DFT results

Crystal & Symmetry & Case & Functional & Remark & Result & lab value \\
\hline
TiGeSi(100) slab & Fdd2 & 7.3 Å film & PBEsol & - & work function 4.03 eV & - \\
SnGeS₂Se₂ & C2/m & two-dimensional structure, 2 layers & r2SCAN+D3(BJ) & - & electron affinity 5.62 eV & - \\
ZnSnS₂ & R3m & two-dimensional structure, 2 layers & rev-vdW-DF2 & doubtful & electron affinity 4.56 eV & - \\
beta-AlNi & - & zinc-on-aluminum substitution (Zn(Al)), 1 in 16 & PET-OMat-S (machine-learned potential) & - & substitution energy 0.79 eV & - \\
rock-salt TiC & Fm-3m & - & PBEsol & - & lattice constant a 4.294 Å & a = 4.32 Å \\
4H-SiC(101̄0) slab & P6₃mc & 5.3 Å film, hydrogen-capped & PBE+D4 & - & electron affinity 1.71 eV & - \\
SrCa(110) slab & P4/mmm & 8.6 Å film & PBE & - & mean distance to the nearest neighbour 3.986 Å; distance between the film's outermost nuclei 5.923 Å; shortest distance between two atoms 3.905 Å & - \\
Cu3Au-type MnPt₃ & - & chromium-on-manganese substitution (Cr(Mn)), 1 in 8 & PBE & - & lattice constant a 3.926 Å; mean distance from the doped site to its 12 nearest neighbours 2.766 Å; change in volume per atom -0.121 % & - \\
Ga₆TeSe₃S₂ & Cm & two-dimensional structure, 1 layer & PBE+D3(BJ) & doubtful & electron affinity 3.96 eV & - \\
In2GaAs2Sb & P3m1 & - & r2SCAN+D4 & - & density of states within about 0.2 eV of the Fermi level 0.054 states/eV per atom & - \\
Nb₃W₃C₅ & Cm & - & PET-MAD-S 1.6 (machine-learned potential) & - & formation energy -0.31 eV per atom & - \\
Al₅PAs₂Sb₂ & P1 & sulfur-on-arsenic substitution (S(As)) (site 1 of 2), 1 in 6 & LDA & doubtful: it includes the strain energy of another functional's geometry & substitution energy -0.03 eV & - \\
GeSi₂ & P3m1 & - & PET-OMat-S (machine-learned potential) & - & volume 21.4 Å³ per atom & - \\
SnSi₂O₆ & C2 & neutral tin vacancy (V(Sn)), 36-atom cell, from the pure elements & PET-OMat-S (machine-learned potential) & - & formation energy 11.57 eV & - \\
GeSiS₄ & I4̄ & phosphorus-on-sulfur substitution (P(S)), 1 in 20 & PBEsol & - & calculated widest gap near the Fermi level 1.089 eV; calculated gap between filled and empty levels 0.599 eV & - \\
Sn₃GeSi₂ & P3m1 & neutral tin vacancy (V(Sn)) (next to 3 Ge and 1 Sn), 24-atom cell, from the pure elements & revTPSS & doubtful: it includes the strain energy of another functional's geometry & formation energy 2.32 eV & - \\
Sr₂RuNbO₆ & I4/m & - & MACE-MPA-0 (machine-learned potential) & - & lowest optical phonon at the zone centre (negative if imaginary) -44.59 cm⁻¹ & - \\
TiGe₃O₈ & C2/m & - & HSE06 & - & calculated widest gap near the Fermi level 3.506 eV; calculated gap between filled and empty levels 3.506 eV & - \\
BiSbTe3 & R3m & sheet, 2 layers & r2SCAN+D4 & doubtful & electron affinity 4.32 eV & - \\
AlBSb₂(112̄0) slab & R3m & 4.0 Å film & r2SCAN & - & surface energy 0.46 J/m² & - \\
CuGaS2 & R-3m & Sn substituting for Ga, 1 in 7 & vdW-DF & doubtful: it includes the strain energy of another functional's geometry & substitution energy 0.29 eV & - \\
Al₇Mo & Pm3̄ & neutral carbon in an interstitial position (Cᵢ), 32-atom cell, from the pure elements & PET-MAD-S 1.6 (machine-learned potential) & - & formation energy 1.32 eV & - \\
Zr₂HfGeO₈ & I4̄ & nitrogen-on-oxygen substitution (N(O)) (3-fold site), 1 in 16 & PBEsol & - & calculated widest gap near the Fermi level 2.665 eV; calculated gap between filled and empty levels 0.975 eV & - \\
Na₂SeO₄ & Fddd & neutral sodium self-interstitial (Naᵢ), 28-atom cell & PBE & - & net spin moment of the cell 1 μB; largest spin moment on one atom 0.202 μB & - \\
In₃GaN₃As & Cm & carbon-on-nitrogen substitution (C(N)) (site 2 of 3), under +1% of biaxial strain in the (11-20) plane (on the ordered crystal's own axes), 1 in 12 & r2SCAN+rVV10 & doubtful & substitution energy 1.76 eV & - \\
calcite-type NiCO₃ & - & gold-on-nickel substitution (Au(Ni)), 1 in 8 & r2SCAN & - & net spin moment of the cell 1 μB; largest spin moment on one atom 1.690 μB & - \\
HfTiN & Cmmm & (010) surface, 3.7 Å film & PBEsol & - & mean distance to the nearest neighbour 2.082 Å; distance between the film's outermost nuclei 2.838 Å; shortest distance between two atoms 2.056 Å & - \\
KNi₂Se₂ & I4/mmm & neutral nickel-on-selenium antisite (Ni(Se)), 25-atom cell & PBEsol & doubtful & net spin moment of the cell 0.524 μB; largest spin moment on one atom 0.075 μB & - \\
FeB-type HfSi(001) slab & - & 7.8 Å film & PBEsol & - & work function 4.09 eV & - \\
MgHg₂STe₂(112̄0) slab & P3m1 & 4.5 Å film & HSE06 & - & ionization potential 6.00 eV & - \\
Zr₂GeSi₃N₈ & R3m & - & PBEsol & - & elastic constant C44 86.68 GPa; highest zone-centre vibration of the computed cell 910.0 cm⁻¹; Poisson's ratio (Hill average) 0.311; longitudinal speed of sound in a polycrystal 8.044 km/s; transverse speed of sound in a polycrystal 4.214 km/s; elastic Debye temperature 643.2 K & - \\
Ga₄TeSeS₂ & P3m1 & bromine-on-tellurium substitution (Br(Te)), 1 in 4 & LDA & doubtful: it includes the strain energy of another functional's geometry & substitution energy -0.38 eV & - \\